Calculations on monoclinic CuAu6In2 (C2/m, monoclinic) with SevenNet-l3i5 (machine-learned potential) yield a V/N of 18.4 Å³/atom.
Calculations on trigonal Eu2In6Cd (P-3m1, trigonal) with WC yield a net spin moment of 1.55 μB/atom.
With PBEsol, we obtain for cubic TiCu3 (Fm-3m, cubic) a V/N of 12.5 Å³/atom.
With HSE06, we obtain for triclinic Cd2Ga2Sn3 (P1, triclinic) (remark: doubtful: it includes the strain energy of another functional's geometry) an energy relative to the P-1 ordering with 50% unlike pairs of 1.632 meV atom⁻¹.
Calculations on monoclinic AcLaTl2Te3Se (C2/m, monoclinic) with PET-OMat-S (machine-learned potential) yield a V/N of 38.6 Å³/atom.
With revM11, we obtain for orthorhombic Ba3PbO4 (Cmmm, orthorhombic) a calculated bandgap energy of 7.96 eV.
Calculations on YCrGa5 (P4/mmm) (spins alternating (100) planes) with PBEsol yield a crystal density of 6.590 g/cm³ and a mean nearest-neighbour distance of 2.640 Å.
With MACE-MPA-0 (machine-learned potential), we obtain for trigonal Sc3Sb2Te (P-3m1, trigonal) (constrained to the Y3Sb2Te lattice) a C44 of 19.56 GPa, a Poisson's ratio from the Hill-averaged bulk and shear moduli of 0.212, a v_L (polycrystal) of 3.525 km/s, a polycrystalline shear wave velocity of 2.131 km/s and an elastic-constant Debye temperature T_D of 225.9 K.
With PET-MAD-S 1.6 (machine-learned potential), we obtain for orthorhombic Zr3W3Ir2 (Pmm2, orthorhombic) a V/N of 17.3 Å³/atom.
With HSE06, we obtain for monoclinic ordered Cs1.5Rb0.25K0.25CuP (Cm, monoclinic) a calculated minimum direct energy gap of 1.698 eV and a direction-averaged hole mass m_h (harmonic mean) of 1.088 mₑ.
With HSE06, we obtain for monoclinic AgCd2AlSe4 (Cm, monoclinic) a calculated bandgap energy of 1.23 eV.
With r²SCAN, we obtain for orthorhombic SnGe6Se3S2Te2 (Imm2, orthorhombic) a V/N of 24.8 Å³/atom.
Calculations on monoclinic ordered ZnSe0.25Te0.5S0.25 (Cm, monoclinic) with HSE06 yield a V/N of 25.1 Å³/atom.
With HSE06, we obtain for PbSnS3 (Cmcm) an electron band mass of 0.54 mₑ.
With MACE-MPA-0 (machine-learned potential), we obtain for orthorhombic ordered In0.25Ga0.75As0.25Sb0.75 (Amm2, orthorhombic) (remark: without LO-TO splitting) a highest Γ-point phonon frequency of 217 cm^-1.
As measured, unstrained CsIO3 (R3m) has a volume of 20.37 Å³/atom (296 K, diffraction). Calculations on rhombohedral cesium iodate (R3m, rhombohedral) ((0001)-plane biaxial strain: -0.8%) with r²SCAN yield a V/N of 20.3 Å³/atom.
Calculations on orthorhombic CaMg2NiSe4 (Fmmm, orthorhombic) with MACE-MPA-0 (machine-learned potential) yield a bulk modulus B of 59 GPa.
Calculations on monoclinic ScBiRu2O6 (C2/m, monoclinic) with RPA@r2SCAN yield a heat of formation of -1.28 eV per atom.
Calculations on orthorhombic ordered AuAl0.5Ga0.5S2 (I222, orthorhombic) with LDA yield a heat of formation of -0.63 eV per atom.
Calculations on monoclinic ordered Mg0.25Cd0.25Zn0.5O (Pm, monoclinic) ((010)-plane biaxial strain: +1%) with PBEsol yield a lattice constant a of 5.385 Å, a unit-cell parameter b of 3.278 Å, a unit-cell parameter c of 5.878 Å, a crystal density of 5.306 g/cm³, a mean nearest-neighbour distance of 1.994 Å and a minimum first-shell distance around Mg of 1.934 Å.
Calculations on trigonal ZrP2O6H2 (P-3m1, trigonal) with r2SCANh yield a calculated bandgap energy of 5.91 eV.
Calculations on YTaN2O (Pmc21) with HSE06 yield a first-shell N bond distance (max.) of 2.096 Å.
Calculations on orthorhombic ordered In0.25Ga0.75P0.5Sb0.5 (Cmm2, orthorhombic) with B3PW91 yield a V/N of 25.9 Å³/atom.
With GW (G₀W₀@PBEsol), we obtain for cubic Li2RhGa (F-43m, cubic) ((001)-plane biaxial strain: -2.4%) a density of states within about 0.2 eV of the Fermi energy of 0.333 states/eV per atom and a ⟨v_F⟩ of 7.564 10⁵ m/s.
With PET-OMat-S (machine-learned potential), we obtain for orthorhombic Ru4NiCu3Al8 (Amm2, orthorhombic) ((010)-plane biaxial strain: +1%) a V/N of 13.4 Å³/atom.
Calculations on hexagonal ordered NaSe0.5S0.5 (P63mc, hexagonal) with QSGW yield a calculated minimum direct energy gap of 3.422 eV.
Calculations on monoclinic C4H10Se (P21, monoclinic) (under an applied pressure of 1 GPa) with rVV10 yield a V/N of 8.6 Å³/atom.
With PBEsol, we obtain for monoclinic Ca2ScRuO6 (C2/m, monoclinic) (constrained to the Sr2ScRuO6 lattice) (remark: doubtful: differences from other cells or methods may come from unequal k-meshes, smearings or other settings) a largest atomic spin magnetic moment of 1.486 μB.
With r2SCANh, we obtain for CmCl3 (P63/m) a largest atomic spin magnetic moment of 6.558 μB.
With MS1, we obtain for Ag2MnI6 (Fm-3m) a V/N of 36.4 Å³/atom.
Calculations on rhombohedral Mg3SnSe2Te2 (R3m, rhombohedral) with HSE06 yield a calculated bandgap energy of 0.75 eV.
With WC, we obtain for CsPbI3 (Cmcm) (+1.6% biaxial strain in the (001) plane) a strain energy per atom of 0.959 meV atom⁻¹ and an average in-plane normal stress (+ tensile, − compressive) of 0.323 GPa.